First-principles data

Boltzmann equation in r2SCAN run on CdSSe4Zn4 (I-4), temperature: 300 finished: mean lattice thermal conductivity in r2SCAN at 300 K = 7.7 W/(m K), lattice thermal conductivity in its worst direction at 300 K by the Boltzmann equation in r2SCAN = 7.37 W/(m K), ratio of the best direction's lattice thermal conductivity to the worst's at 300 K by the Boltzmann equation in r2SCAN = 1.07, mean width of the phonons, as a share of their frequency, at 300 K by the Boltzmann equation in r2SCAN = 1.42 %, share of the lattice thermal conductivity that is tunnelling between modes at 300 K by the Boltzmann equation in r2SCAN = 1.67 %
r2SCAN+rVV10 run on CrPrSe3 (Pnma) (remark: 4f moments left out) finished: net moment = 0.00 μB per atom
r2SCAN with independent particles and HSE06's gap, at 589 nm run on GeHg3O4 (P1), gap: HSE06, wavelength: 589, thickness: 500 finished: refractive index at 589 nm, if that lies below the direct gap = 2.208, birefringence at 589 nm, if that lies below the direct gap = 0.488
rev-vdW-DF2 run on Se3Zr (P2_1/m) finished: volume = 23.9 Å³ per atom [measured: volume = 23.74 Å³/atom (diffraction)]
r2SCAN run on CdRhSr(102) surface (P2_1/c) finished: surface energy = 0.82 J/m²
r2SCAN run on dhcp Pr (P63/mmc), (10-13) surface finished: work function = 2.77 eV [measured: Pr (P63/mmc): work function = 2.7 eV (mean of literature values)]
r2SCAN+rVV10 run on ThGeS (I4/mmm) finished: width of the hyperbolic range of photon energy = 0.82 eV, chroma C* = 1, lightness L* = 68, redness a* = 0.00, yellowness b* = 1, least plasma energy over polarisations = 1.27 eV
r2SCAN+rVV10 run on Cd4HgO5 (I4/m) finished: volume = 13.1 Å³ per atom
HSE06+D3 run on WZ AsIn finished: energy of formation = -0.28 eV per atom [measured: AsIn (F-43m): formation enthalpy = -58.6 kJ/mol (298 K)]
G0W0 with spin-orbit coupling run on As4CdGa4S (R3m) finished: calculated band gap = 1.32 eV
r2SCAN run on anti-Ruddlesden–Popper As2Ca4O (I4/mmm) finished: volume = 22.6 Å³ per atom
r2SCAN run on O5Te2 (P2_1) finished: bulk modulus = 53 GPa
r2SCAN, from the optical spectrum run on B10Mg4Mn (P6/mmm) finished: plasma energy of the free electrons = 5.10 eV
r2SCAN+rVV10 run on Ag2BeS4Si (Pc) finished: bulk modulus = 77 GPa
r2SCAN+rVV10 run on Ba3P4Sn2 (P2_1/c) finished: volume = 30.8 Å³ per atom [measured: volume = 30.63 Å³/atom (diffraction)]
r2SCAN run on B2CoNb(110) surface (Pnma) finished: surface energy = 3.15 J/m²
r2SCAN run on Pd3Se2 (R32) finished: product of λ and the phonons' mean square energy in r2SCAN, with any correction for spin-orbit coupling = 75 meV², logarithmic mean energy of the phonons that couple in r2SCAN, with any correction for spin-orbit coupling = 14.4 meV
r2SCAN run on Mg2Ni3Zn(10-13) surface (P6_3/mmc), spin-restricted finished: surface energy = 1.61 J/m²
isotropic Eliashberg theory in r2SCAN run on TmHg5 (Cmmm) finished: superconducting temperature by isotropic Eliashberg theory in r2SCAN = 2.4 K
r2SCAN run on NiTaO4 (P2/c) finished: density = 8.17 g/cm³, energy above competing phases = 65 meV/atom, cohesive energy = 6.18 eV/atom
r2SCAN run on Y8ZrN6 (R-3), (2-1-16) surface finished: work function = 2.48 eV
ensemble Monte Carlo (on r2SCAN's valleys corrected by HSE06) run on HgMg3S4 (P-43m) finished: mean velocity of electrons over their first 50 nm at 100 kV/cm = 1.38 10⁷ cm/s, drift velocity of electrons at 100 kV/cm = 1.52 10⁷ cm/s
r2SCANh run on AgAlCdTe3 (Cm) finished: calculated least direct gap = 1.44 eV, calculated band gap with spin-orbit coupling = 1.34 eV, density = 5.43 g/cm³, energy above competing phases = 22 meV/atom
HSE06 run on CuInMg2Se4 (I-4) finished: calculated least direct gap = 1.89 eV
r2SCAN run on Fe2Ge (P-62m) finished: density = 8.17 g/cm³, energy above competing phases = 107 meV/atom, cohesive energy = 4.36 eV/atom, states at Fermi level = 0.40 per eV per atom
r2SCAN run on OPdTi2Zr (I4/mcm) finished: energy of formation = -1.45 eV per atom
r2SCAN run on Cu2Se2SnTe2Zn(110) surface (P1) (remark: may be polar) finished: surface energy = 0.39 J/m²
r2SCAN run on Ba2S3Zn (Pnma) finished: lattice thermal conductivity in its best direction at 300 K by the Boltzmann equation in r2SCAN = 2.12 W/(m K)
Boltzmann equation in r2SCAN run on GeSe2 (Fdd2) finished: share of the lattice thermal conductivity that is tunnelling between modes at 300 K by the Boltzmann equation in r2SCAN = 33.00 %, ratio of the best direction's lattice thermal conductivity to the worst's at 300 K by the Boltzmann equation in r2SCAN = 2.27, lattice thermal conductivity in its worst direction at 300 K by the Boltzmann equation in r2SCAN = 0.25 W/(m K), mean width of the phonons, as a share of their frequency, in r2SCAN at 300 K = 4.6 %, mean lattice thermal conductivity in r2SCAN at 300 K = 0.42 W/(m K)
r2SCAN run on Li11TiP5 (Cm) finished: density = 1.78 g/cm³, energy above competing phases = 19 meV/atom, cohesive energy = 3.12 eV/atom
HSE06, on the structure from r2SCAN+rVV10 run on CrO4Ta (I4_1md) finished: electronic permittivity = 4.95
r2SCAN+rVV10 run on GdZnSi3 (I4mm) finished: energy of formation = -0.18 eV per atom